First-principles data

At the DFT-r2SCAN level, a neutral O interstitial in Sc2BiO (P4/nmm) (32-atom cell) shows a largest shift of a host atom of 0.436 Å.
At the DFT-r2SCAN level, a gold-on-cobalt substitution (next to 8 Co and 4 Fe) in tetragonal FeCo2Ni2 (I4mm, no. 107) (1 of 18 replaced) shows a density of states within about 0.4 eV of the Fermi level of 0.855 states/eV per atom, a spin polarisation near the Fermi level of -66.31 %, a net spin moment of the cell of 68.39 μB and a largest spin moment on one atom of 2.963 μB.
According to DFT-r2SCAN, an ultrathin sheet of monoclinic Nb3WSe8 (Cm, no. 8) (number of layers: 1) (remark: doubtful: it includes the strain energy of another functional's geometry) has an energy of formation of -0.9 eV/atom.
According to DFT-HSE06, the (100) facet of tetragonal HfNb2N (P4/nmm, no. 129) (thickness t = 4.9 Å) has a theoretical band gap of 0.0 eV.
According to optB88-vdW, hexagonal HfTaNb4N6 (P-6m2, no. 187) (remark: doubtful: it includes the strain energy of another functional's geometry) has an energy of formation of -1.4 eV/atom.
At the PET-OMat-S (machine-learned potential) level, BaAu2InSn (I-4m2) (remark: without LO-TO splitting) shows a top optical phonon of 131 cm-1.
According to DFT-PBEsol, an arsenic-on-nitrogen substitution in orthorhombic SrNbNO2 (Ima2, no. 46) (1 of 6 replaced) has a substitution energy of 3.4 eV.
According to DFT-PBEsol, orthorhombic Zr3ZnN (Cmcm, no. 63) has a volume of 17 Å³/atom.
At the DFT-HSE06 level, Zn3Al2Se6 (R3) shows a theoretical widest gap near the Fermi level of 2.841 eV and a theoretical gap between filled and empty levels of 2.841 eV.
At the DFT-r2SCAN level, a gallium-on-silicon substitution (site 5 of 6) in monoclinic Ti3VSi8 (C2, no. 5) (1 of 24 replaced) shows a lattice constant a of 3.502 Å, a lattice constant b of 13.32 Å, a lattice constant c of 7.131 Å, a mean distance from the doped site to its 8 nearest neighbours of 2.623 Å and a change in volume per atom of 0.352 %.
At the BLYP level, Al substituting for Co in CdCo2F6 (P-31m) (1 in 6) shows a net spin moment of the cell of 14 μB and a largest spin moment on one atom of 2.559 μB.
According to DFT-HSE06, the (100) facet of orthorhombic Ga3Al2P4Sb (Imm2, no. 44) (thickness t = 7.9 Å) has an ionization energy of 5.1 eV.
At the DFT-r2SCAN level, the (001) facet of monoclinic HfTiN (C2/m, no. 12) (thickness t = 4.8 Å) shows a mean distance to the nearest neighbour of 2.134 Å, a distance between the film's outermost nuclei of 2.634 Å and a shortest distance between two atoms of 2.125 Å.
At the DFT-PBEsol level, the (100) facet of tetragonal UOS (P4/nmm, no. 129) (thickness t = 7.5 Å) shows a largest spin moment on one atom of 1.724 μB.
At the DFT-HSE06 level, a thallium-on-indium substitution (site 1 of 2) in InVO4-I (1 of 4 replaced) shows a theoretical widest gap near the Fermi level of 4.180 eV and a theoretical gap between filled and empty levels of 4.180 eV.
At the HSE06+D3(BJ) level, an ultrathin sheet of monoclinic V2Sn3S10 (C2/m, no. 12) (number of layers: 1) (remark: doubtful: it includes the strain energy of another functional's geometry) shows an energy of formation of -0.7 eV/atom.
At the DFT-r2SCAN level, tetragonal BaCo2N2 (I4/mcm, no. 140) shows a density of states within about 0.2 eV of the Fermi level of 0.189 states/eV per atom.
At the PET-MAD-S 1.6 (machine-learned potential) level, a bismuth-on-sulfur substitution in rhombohedral GaS (R-3m, no. 166) (1 of 26 replaced) (remark: doubtful: it includes the strain energy of another functional's geometry) shows a substitution energy of 2.7 eV.
At the SevenNet-l3i5 (machine-learned potential) level, monoclinic ScInCrF6 (C2, no. 5) shows a volume of 18 Å³/atom.
According to DFT-PBEsol, the (11-20) facet of rhombohedral Co2Cu3Al2 (R3m, no. 160) (thickness t = 6.5 Å) has a density of states within about 0.2 eV of the Fermi level of 0.743 states/eV per atom and a largest spin moment on one atom of 1.773 μB.
According to DFT-PBEsol, Nb2VW9 (Immm) (remark: doubtful: the average over energy may be far from the value at the Fermi level itself, and can even change the other way) has a density of states within about 0.4 eV of the Fermi level of 0.436 states/eV per atom.
At the DFT-r2SCAN level, the (10-10) surface of Pt3SeTe5 (P31m) (12.1 Å film) shows a mean distance to the nearest neighbour of 2.572 Å, a distance between the film's outermost nuclei of 10.17 Å and a shortest distance between two atoms of 2.465 Å.
According to DFT-r2SCAN, a manganese-on-copper substitution in hexagonal LaNi3Cu2 (P6/mmm, no. 191) (1 of 12 replaced) has a substitution energy of 0.1 eV.
At the MACE-MPA-0 (machine-learned potential) level, a neutral hydrogen interstitial defect in orthorhombic NaSrTa2O6 (Cmmm, no. 65) (30-atom supercell, elemental reference states) shows a defect formation energy of 1.8 eV.
According to DFT-r2SCAN, the (11-20) surface of InGa3P3Sb (P3m1) (6.0 Å film) has a mean distance to the nearest neighbour of 2.395 Å, a distance between the film's outermost nuclei of 4.868 Å and a shortest distance between two atoms of 2.296 Å.
At the DFT (LDA) level, a neutral Se interstitial in Zn6S4SeTe (Cm) (36-atom cell, from the pure elements) (remark: doubtful: it includes the strain energy of another functional's geometry) shows a defect formation energy of 1.7 eV.
According to DFT-PBEsol, an aluminum-on-beryllium substitution in tetragonal Li2BeSiTe4 (I-4, no. 82) (1 of 4 replaced) has a substitution energy of 0.7 eV.
At the DFT-PBEsol level, triclinic Cd2Be4Se5S (P1, no. 1) shows an energy of formation of -0.7 eV/atom.
According to SOGGA, the (110) surface of TaPt3Ni (C2/c) (8.5 Å film) (remark: doubtful: it includes the strain energy of another functional's geometry) has a surface energy of 2.7 J/m2.
At the DFT-r2SCAN level, a cobalt-on-nickel substitution (site 4 of 6) in tetragonal Mn4FeNi15 (P4/mmm, no. 123) (doped with 6.67% cobalt) shows a density of states within about 0.4 eV of the Fermi level of 0.578 states/eV per atom, a spin polarisation near the Fermi level of -38.83 %, a net spin moment of the cell of 28.8 μB and a largest spin moment on one atom of 3.644 μB.
At the DFT-r2SCAN level, the (001) facet of tetragonal CeNbO4 (thickness t = 5.6 Å) shows a theoretical band gap of 0.5 eV. In the lab, bulk CeNbO4 (monoclinic fergusonite, C2/c) shows a band gap of 3.25 eV (powder, 300 K, diffuse reflectance).
At the DFT-r2SCAN level, orthorhombic LuAlLa6O2 (Pmma, no. 51) shows an energy of formation of -1.3 eV/atom.